crystal; space group; system; theory; remark; result; expt.
CdAlSbSe; R3m; (0001)-plane biaxial strain: -2%; PBEsol+D3(BJ); -; average volume per atom 26.8 A^3/atom; -
B2Al4P3As3; P3m1; -; DFT-PBEsol; -; bulk modulus K 89 GPa; -
TaNbCSe2; P3m1; -; HSE06+D3(BJ); -; "average DOS within approximately ±0.2 eV of the Fermi level 0.164 states/eV per atom; G_Hill 75.47 GPa; Young's modulus E in the Hill approximation 180.0 GPa; C11 305.7 GPa; C12 52.72 GPa; C13 29.17 GPa"; -
NaInTiF6; P312; -; DFT-r2SCAN; doubtful: two programs disagree under PBEsol; c 5.531 angstrom; -
SiGe; P3m1; pressure: 4.5 GPa; DFT-PBEsol; -; lowest optical phonon frequency at Γ (imaginary shown as negative) 55.22 cm-1; -
AlB3N4; P-43m; -; DFT-PBEsol; -; calculated min. direct gap 3.425 eV; -
LaAlPAs; R3m; lattice fixed to that of TlAlPAs; MACE-MPA-0+D3(BJ) (machine-learned potential); without LO-TO splitting; highest optical phonon frequency at Γ 486 cm-1; -
CsCl-type LiPd; Pm-3m; +1% biaxial strain in the (111) plane; DFT-PBEsol; -; "average DOS within approximately ±0.2 eV of the Fermi level 0.356 states/eV per atom; average Fermi velocity 7.545 10⁵ m/s; energy relative to the unstrained structure 1.223 meV per atom; mean in-plane normal stress in the tension-positive convention 1.598 GPa"; -
Sr3PdAs4; Immm; -; DFT-HSE06; without LO-TO splitting; highest optical phonon frequency at Γ 248 cm-1; -
fluorite-type stannic oxide; -; -; SCAN; -; average volume per atom 10.8 A^3/atom; SnO2 (P42/mnm): volume = 11.91 Å³/atom (diffraction)
Hg3SSe2; Cmc2_1; -; DFT-PBEsol; -; calculated E_g 0.00 eV; -
BaIn2O4; P2_1/m; -; AK13; -; conduction-band effective mass 0.53 m0; -
zinc telluride; P-3m1; -; TASK; -; calculated E_g 1.87 eV; ZnTe (F-43m): band gap = 2.26 eV
CuGeP2; I-42d; -; PET-MAD-S 1.6 (machine-learned potential); -; average volume per atom 18.6 A^3/atom; -
Hf2Ge; I4/mcm; -2% biaxial strain in the (001) plane; HISS; -; lowest optical phonon frequency at Γ (imaginary shown as negative) 92.16 cm-1; -
Pd6Cu2AgZn3; P-1; -; DFT-HSE06; -; "average DOS within approximately ±0.4 eV of the Fermi level 0.303 states/eV per atom; mixing energy relative to Pd2CuZn and Pd2AgZn in the C2/m structure 4.822 meV per atom"; -
Ga3AlAs2Sb2; R3m; -2% uniaxial strain along [1-100]; GAM; -; lowest optical phonon frequency at Γ (imaginary shown as negative) 42.76 cm-1; -
InGaAl2O6; R-3; -; DFT-r2SCAN; doubtful; directionally averaged hole effective mass (harmonic mean) 1.929 m0; -
TiTa2W3; Amm2; -; TPSS; doubtful: it includes the strain energy of another functional's geometry; enthalpy of formation -0.04 eV/atom; -
Ca2SnS3; P-3m1; -; DFT-PBEsol; -; average volume per atom 23.1 A^3/atom; -
MgAgAs; P4/nmm; -; DFT-HSE06; -; "average DOS within approximately ±0.2 eV of the Fermi level 0.030 states/eV per atom; G_Hill 30.93 GPa; Young's modulus E in the Hill approximation 81.38 GPa; C11 122.3 GPa; C12 34.26 GPa; C13 59.05 GPa"; -
Ca2AlNbO6; I4/m; -; DFT-PBEsol; doubtful; conduction-band effective mass 1.38 m0; -
3R-silver aluminum oxide; -; (0001)-plane biaxial strain: +1.6%; DFT-r2SCAN; -; average volume per atom 11.3 A^3/atom; unstrained AgAlO2 (P63/mmc): volume = 11.09 Å³/atom (diffraction)
Ta2CuCS2; P3m1; -; DFT (LDA); doubtful: it includes the strain energy of another functional's geometry; enthalpy of formation -0.85 eV/atom; -